ScCu2Ga (P4/mmm) was studied in HSE06, where its calculated E_gap equals 0.00 eV.
scandium vanadate (ScVO4) (Cmcm, no. 63) was studied in HSEsol, where its calculated E_gap equals 4.53 eV. In the lab, ScVO4 (I41/amd) shows an optical gap of 3.49 eV (77 K, lowest band of the luminescence excitation spectrum).
VIr3 (Pm-3m, no. 221) (at the lattice parameters of TiIr3) was studied in HSE06, where its calculated E_gap equals 0.00 eV.
titanium aluminide (TiAl) (Fd-3m, no. 227) was studied in r²SCAN, where its calculated E_gap equals 0.00 eV. In the lab, TiAl (phase not stated) shows a band gap of 0 eV (metallic, no gap).
Within LDA, Ga2S2Te (Cc, no. 9) (ε_[100] = +3%, uniaxial) is found to have a calculated E_gap of 1.54 eV.
Within HSE06, Ge2Si (Imma, no. 74) is found to have a calculated E_gap of 0.98 eV.
ScNiRhSi2 (I-4m2, no. 119) was studied in AM05, where its calculated E_gap equals 0.00 eV.
CdAlF6 (R-3) was studied in HSE12s, where its calculated E_gap equals 0.00 eV.